Calculated properties

orthorhombic ZnHg$_{3}$S$_{2}$Te$_{2}$ (Pmm2), under biaxial strain of +2.4% in the (001) plane / r2SCAN / average volume per atom: 29.1 A^3/atom
rhombohedral Rh$_{5}$Mg (R32), under biaxial strain of +1.2% in the (0001) plane / HSE12s / average volume per atom: 13.9 A^3/atom
CsClF6 (R-3), -0.8% biaxial strain in the (0001) plane / r2SCAN+D3(BJ)-ATM / average volume per atom: 16.7 A^3/atom
tetragonal Ga$_{2}$IrRuLa (I$\bar{4}$m2) / SOGGA / average volume per atom: 18.2 A^3/atom
tetragonal AlO (I4/mmm) / PBEsol / average volume per atom: 12.9 A^3/atom
TiNb5 (Cmmm), at 7.5 GPa / HISS / average volume per atom: 17.0 A^3/atom
monoclinic Ru$_{2}$O$_{5}$ (C2/m) / HSE06 / average volume per atom: 12.3 A^3/atom
monoclinic Ru$_{2}$Mo$_{2}$CN (Pm) / r2SCAN / average volume per atom: 11.5 A^3/atom
rhombohedral AgAuMgLa (R3m) / HSEsol / average volume per atom: 23.1 A^3/atom
orthorhombic AgCu$_{3}$ (Cmmm) / r2SCAN / average volume per atom: 13.0 A^3/atom
rhombohedral NiPtTi$_{2}$Ge$_{2}$ (R3m) / LDA / average volume per atom: 15.6 A^3/atom
rhombohedral ordered Sr$_{0.5}$Ca$_{0.5}$O (R$\bar{3}$m), under biaxial strain of -4.5% in the (11$\bar{2}$0) plane / AM05 / average volume per atom: 14.5 A^3/atom
zinc-blende BP, -1.2% strain applied along the [001] axis / r2SCAN / average volume per atom: 11.5 A^3/atom; vs experimental value: unstrained BP (F-43m): volume 11.68 Å³/atom (diffraction)
LuCuO2 (P63/mmc) / r2SCAN / average volume per atom: 14.5 A^3/atom
rhombohedral AuCa$_{2}$O$_{2}$Br (R$\bar{3}$m) / PET-MAD-S 1.6 (machine-learned potential) / average volume per atom: 19.9 A^3/atom
tetragonal AlCa$_{2}$O$_{4}$ (I4/mmm) / PBEsol / average volume per atom: 11.4 A^3/atom
TeO2 (C2), at 6 GPa / PET-OMat-S (machine-learned potential) / average volume per atom: 13.9 A^3/atom; vs experimental value: TeO2 (P41212) at ambient pressure: volume 14.70 Å³/atom (diffraction)
Sn5Ge2Si3 (Imm2), -2.4% biaxial strain in the (100) plane / HSE06 / average volume per atom: 26.7 A^3/atom
AlBNP (Pmm2), -2% biaxial strain in the (010) plane / r2SCAN / average volume per atom: 10.9 A^3/atom
Ba2Al3GaSe8 (Pm) / PET-OMat-S (machine-learned potential) / average volume per atom: 30.2 A^3/atom
Cu2HgTiS4 (I-42m) / r2SCAN+rVV10 / average volume per atom: 20.0 A^3/atom
orthorhombic Li$_{2}$NaO$_{9}$ (Imm2) / PBEsol / average volume per atom: 10.5 A^3/atom
monoclinic Gd$_{2}$Si$_{2}$O$_{7}$ (C2/m), pressurized to 20 GPa / rigid-ion Morse (force field) (remark: doubtful: it relaxed to a cell whose proportions differ from the given one's by over 8%) / average volume per atom: 11.9 A^3/atom; vs experimental value: Gd2Si2O7 (P-1) at ambient pressure: volume 12.29 Å³/atom (diffraction)
wurtzite MgSe (P63mc) / r2SCAN / average volume per atom: 26.2 A^3/atom
triclinic CdLi$_{2}$GeSe$_{2}$S$_{2}$ (P1) / PBEsol / average volume per atom: 22.7 A^3/atom
HfSn3Zr4P2 (Fmmm) / HISS / average volume per atom: 24.1 A^3/atom
orthorhombic AlB$_{4}$N$_{5}$ (Imm2), pressurized to 6 GPa / PBEsol / average volume per atom: 6.6 A^3/atom
beta-TiAl$_{2}$O$_{5}$, -2.4% strain applied along the [010] axis / MACE-MPA-0 (machine-learned potential) / average volume per atom: 10.4 A^3/atom
cubic In$_{4}$PdNi$_{3}$ (Im$\bar{3}$m) / MACE-MPA-0 (machine-learned potential) / average volume per atom: 16.3 A^3/atom
tetragonal AlHg$_{2}$AgO$_{4}$ (I$\bar{4}$2m) / r2SCAN+rVV10 / average volume per atom: 14.8 A^3/atom
ScGaAl2N4 (P3m1), at 1.5 GPa / PET-OMat-S (machine-learned potential) / average volume per atom: 11.8 A^3/atom
cubic Li$_{3}$SbS$_{4}$ (P$\bar{4}$3m) / PBEsol / average volume per atom: 21.2 A^3/atom